| formula | symmetry | system | functional | remark | result | experimental value |
|---|---|---|---|---|---|---|
| As2 Se3 | #164 | - | PBEsol+D3(BJ) | - | heat of formation -0.14 eV atom⁻¹ | As2 Se3 (phase not stated): formation enthalpy -102.51 kJ/mol, or -0.21249 eV/atom (single crystal, 298.15 K) |
| C4H7I2NTe2 | #9 | - | HSE06 | doubtful | average electron effective mass 3.63 mₑ | - |
| Co1 Ga1 Ru1 Ta1 | #216 | -1% (111) biaxial strain | OFR2 | - | net magnetic moment μ 0.25 μB per atom | - |
| Co4 Si3 Zn1 | #146 | -2.4% (0001) biaxial strain | r²SCAN | - | relative change in the (0001) interplanar spacing 1.817 % | - |
| Cr1 Hf2 N4 Zr1 | #47 | - | GGA-PBEsol | - | heat of formation -1.52 eV atom⁻¹ | - |
| Mn3 Pt1 | #221 | - | r²SCAN | not the ground state | net magnetic moment μ 3.06 μB per atom | - |
| Bi2 Ga1 Pb1 | #225 | - | AM05 | without LO-TO splitting | highest phonon wavenumber at q = 0 (without LO–TO splitting) 76 1/cm | - |
| PbSnO3 | R-3 | - | rev-vdW-DF2 | - | mean atomic volume 16.4 Å³ per atom | PbSnO3 (Fd-3m): volume 15.39 Å³/atom (diffraction) |
| Bi1 O2 | #15 | (100)-plane biaxial strain: +3%, cell clamped out of plane | HSE06 | - | ⟨d_NN⟩ 2.111 Å; minimum first-shell coordination distance d_min of Bi 2.094 Å; longest Bi bond length in the first coordination shell 2.360 Å | - |
| B2 Fe2 Mg1 | #139 | - | PBEsol+SOC | - | net magnetic moment μ 0.00 μB per atom | - |
| Al2 C2 Nb1 Zr3 | #156 | - | N12 | - | computed bandgap energy 0.00 eV | - |
| Ba2 Cd1 Ga7 | #115 | - | GGA-PBEsol | - | mean atomic volume 22.5 Å³ per atom | - |
| Li5HF4 | R-3m | +4.5% biaxial strain in the (0001) plane | SG4 | - | mean atomic volume 8.7 Å³ per atom | - |
| C3HClS3 | P21/c | - | r2SCAN+D3(BJ) | - | mean atomic volume 17.8 Å³ per atom | volume 18.71 Å³/atom (295 K, diffraction) |
| Ca1 Ir1 P1 | #26 | - | GGA-PBEsol | - | heat of formation -0.94 eV atom⁻¹ | - |
| β-Co | - | - | vdW-DF-cx | - | density of states within about 0.2 eV of the Fermi energy 1.160 states/eV per atom; mean magnitude of the group velocity on the Fermi surface 3.699 10⁵ m/s; spin polarization near the Fermi level -73.85 %; isotropic shear modulus μ (Hill approximation) 112.2 GPa; VRH-averaged elastic modulus E 289.8 GPa; elastic stiffness constant C11 319.8 GPa | Young's modulus 199.7 GPa (β (fcc), 298 K), C11 225 GPa (298 K); Co (P63/mmc): shear modulus 80 GPa (298 K) |
| Cr1 Ru1 V6 | #123 | - | SevenNet-0 (machine-learned potential) | - | mean atomic volume 13.0 Å³ per atom | - |
| alpha-WCl6 | - | at a pressure of 6 GPa | vdW-DF-C09 | - | mean atomic volume 19.9 Å³ per atom | WCl6 (R-3) at ambient pressure: volume 25.50 Å³/atom (diffraction) |
| Li2PdIn | F-43m | - | GGA-PBEsol | - | density 6.216 g/cc; ⟨d_NN⟩ 2.732 Å; cell parameter a 6.310 Å; average Pd-site bond length (8 nearest neighbors) 2.732 Å | - |
| CI2Se4 | Pna21 | at 4 GPa | r2SCAN+rVV10 | - | average electron effective mass 0.37 mₑ | - |
| Si7C | Pm | at 2.5 GPa | GGA-PBEsol | - | computed bandgap energy 0.00 eV | - |
| Hf2 Pt2 S3 Se5 | #156 | -1% uniaxial deformation along [1-100] | HSE06+D3 | - | average transverse strain 0.274 % | - |
| B2 VRu | - | - | HSE06 | - | mean atomic volume 13.1 Å³ per atom | volume 13.37 Å³/atom (diffraction) |
| Au1 Nb1 | #123 | - | PBEsol+DMFT | - | largest lasting magnetic moment of any d shell in the paramagnetic regime 0.158 Bohr magnetons; maximum equal-time d-shell moment 1.762 Bohr magnetons; QP mass enhancement 1.133 | - |
| RbMg4Bi3 | P4/mmm | - | LDA | - | harmonic mean of the directional hole effective masses 0.095 mₑ | - |
| O5 Sr2 Y2 | #123 | - | CHGNet 0.3.0 (machine-learned potential) | - | mean atomic volume 17.4 Å³ per atom | - |
| As2 W1 | #12 | - | r2SCAN+rVV10 | - | heat of formation 0.54 eV atom⁻¹ | - |
| Fe1 H1 O1 Se1 | #6 | -3% (010) biaxial strain | GGA-PBEsol | - | net magnetic moment μ 0.02 μB per atom | - |
| As2 Au1 Cu1 Sr4 | #123 | P4/mmm site ordering, fraction of unlike pairs = 67% | SevenNet-l3i5 (machine-learned potential) | - | mean atomic volume 27.8 Å³ per atom | - |
| Al12 Cu1 Ru1 | #148 | - | MACE-MPA-0 (machine-learned potential) | - | elastic stiffness constant C44 34.87 GPa; Poisson's ratio from the Hill-averaged bulk and shear moduli 0.370; longitudinal sound speed in the polycrystalline material 6.156 km/s; polycrystalline shear wave velocity 2.797 km/s; Debye temperature Θ_D from the average sound velocity 377.1 K | - |
| Ba2 La1 O6 Ru1 | #148 | +3% uniaxial deformation along [0001] | GGA-PBEsol | - | largest single-site spin moment (m_max) 1.500 Bohr magnetons; E(ε) − E(0) 3.605 meV/atom; tension-positive uniaxial stress 2.293 GPa | unstrained Ba2 La1 O6 Ru1 (P-1): ordered moment 1.96 μB (powder, for Ru, neutron diffraction) |
| Fe1 La1 Si1 | #129 | -1.5% (100) biaxial strain | optB88-vdW | - | mean atomic volume 19.5 Å³ per atom | - |